r2SCAN+U run on orthorhombic Mn₃O₈V₂ (remark: the magnetic order is undecided) finished: largest local moment = 4.16 Bohr magnetons, magnetization = 0.38 T, lowest energy among non-FM spin configurations, referenced to FM = -18 meV per magnetic atom [measured: ordered moment 4 μB (for Mn, 3.04 K, neutron powder diffraction)]
HSE06 run on CuKPtSe₅ in P2₁/m finished: calculated lowest direct bandgap = 2.00 eV
r2SCAN run on As₃₂Be₁₆CoGe₈Sn₇ in P4̄ finished: theoretical density = 5.02 g/cc, energy relative to competing phases = 37 meV per atom, cohesive energy (E_coh) = 3.51 eV atom⁻¹, density of states at the Fermi energy = 0.05 per eV per atom
r2SCAN+rVV10 run on AgF₆LiSi in P3̄1c finished: V/N = 12.1 Å³/atom
HSE06 run on C₂TeTh₂ in C2/c finished: theoretical density = 9.48 g/cc, energy relative to competing phases = -76 meV per atom
r2SCAN run on CHf₆N₅ in C2/m finished: ΔHf = -1.82 eV atom⁻¹
r2SCAN+rVV10 run on FeZrF6 in R-3 finished: shear modulus G = 19 GPa, E = 43 GPa
RPBE run on PtSe₄ in P2₁/c, (100) surface (remark: on (100), nearest to Se) finished: E_ads(dissociated CO₂, adjacent fragments, RPBE) = 2.67 eV
r2SCAN run on LiPd6Ge in Fm-3m finished: V/N = 14.5 Å³/atom
r2SCAN run on ScAlN2 in Pna21, (210) surface finished: specific surface energy = 1.89 J m-2
r2SCAN run on Ag₂Ga₅Mg₄ in P2/m finished: V/N = 18.2 Å³/atom
r2SCAN run on MoSc in Pm3̄m, (110) surface finished: workfunction = 3.38 eV